Computed values

[HSE06] YAlGeO5 in Pbam: calculated band-gap energy = 5.91 eV
[vdW-DF3-opt2] InAl₄As₄Sb in R3m, #160: calculated band-gap energy = 0.57 eV
[CHGNet 0.3.0 (machine-learned potential)] Y₅LiIn₄ in P4/mmm, #123 (remark: doubtful: it relaxed to a cell whose proportions differ from the given one's by over 8%): volume = 26.5 A^3/atom
[PBEsol] B2 TiRu in Pm-3m, -0.5% uniaxial strain along [111]: volume = 14.1 A^3/atom [lab value: unstrained TiRu (Pm-3m): volume 14.42 Å³/atom (diffraction)]
[r2SCAN] Cd2Sn2AsSb3 in C2, -0.75% biaxial strain in the (100) plane: unit-cell parameter a = 14.28 Å, unit-cell parameter b = 6.437 Å, length of lattice vector c = 6.405 Å, calculated density = 5.666 g/cm³, average nearest-neighbor distance = 2.717 Å, shortest center-to-vertex distance in the As coordination polyhedron = 2.652 Å
[r2SCAN] MgSc₂Fe in P4/mmm, #123, (001)-plane biaxial strain: -2% (remark: doubtful): D(E) averaged from about 0.2 eV below to about 0.2 eV above EF = 0.360 states/eV per atom, average electron speed at the Fermi level = 3.653 10⁵ m/s
[r2SCAN+D3(BJ)] NbW₃S₄Se₄ in Imm2, #44: D(E) averaged from about 0.4 eV below to about 0.4 eV above EF = 0.290 states/eV per atom
[r2SCAN+D3(BJ)] ordered SnS₁.₂Te₀.₈ in P3m1, #156, (0001)-plane biaxial strain: +0.8%: D(E) averaged from about 0.4 eV below to about 0.4 eV above EF = 0.224 states/eV per atom, ⟨σ∥⟩ (tension positive) = 0.851 GPa
[r2SCAN] Pt₂CoPdNi₄Si₄ in Fmm2, #42: unit-cell parameter a = 6.985 Å, unit-cell parameter b = 7.003 Å, length of lattice vector c = 12.00 Å, calculated density = 10.21 g/cm³, average nearest-neighbor distance = 2.295 Å
[HSE06] Y₄AsC₂Se in P2/m, #10: calculated band-gap energy = 0.00 eV
[LDA] Ti in Fm-3m: D(E) averaged from about 0.2 eV below to about 0.2 eV above EF = 1.586 states/eV per atom, average electron speed at the Fermi level = 3.772 10⁵ m/s, arithmetic mean of the Voigt and Reuss shear moduli = 35.48 GPa, aggregate Young's modulus Y (VRH) = 97.13 GPa, elastic stiffness coefficient c11 = 147.6 GPa, elastic stiffness coefficient c12 = 111.2 GPa [lab value: Ti (P63/mmc): shear modulus 43 GPa (approximate); Ti (α, hcp, P63/mmc): Young's modulus 116 GPa (annealed)]
[r2SCAN] Ti₄N₃ in I4/mmm, #139, 2.5 GPa: unit-cell parameter a = 4.201 Å, length of lattice vector c = 8.482 Å, calculated density = 5.179 g/cm³, average nearest-neighbor distance = 2.059 Å, shortest center-to-vertex distance in the N coordination polyhedron = 2.001 Å, longest N–neighbour distance in the first coordination sphere = 2.121 Å